Calculations on orthorhombic AgCuCo$_{6}$ in Pmm2, No. 25 with SevenNet-0 (machine-learned potential) yield a bulk modulus of 167 GPa.
Calculations on monoclinic ordered Hf$_{0.5}$Ti$_{0.5}$Te$_{2}$ in P2/m, No. 10 with rVV10 yield a bulk modulus of 32 GPa.
With r2SCAN+D3(BJ), we obtain for GeTe in P21 a bulk modulus of 25 GPa. When GeTe (R3m) is measured, the bulk modulus is 35 GPa (synchrotron powder XRD in a diamond anvil cell).
With PBEsol, we obtain for monoclinic Zn$_{3}$BeSeTe$_{3}$ in Cm, No. 8 a bulk modulus of 55 GPa.
Calculations on monoclinic Hf$_{8}$C$_{2}$N$_{3}$ in C2/m, No. 12 with PBEsol yield a bulk modulus of 203 GPa.
With r2SCAN, we obtain for La4PtNi2Pd in Pmm2 a bulk modulus of 69 GPa.
Calculations on VW3 in Immm with r2SCAN yield a bulk modulus of 291 GPa.
With SevenNet-l3i5+D3(BJ) (machine-learned potential), we obtain for tetragonal CsIF in I4/mmm, No. 139 a bulk modulus of 17 GPa.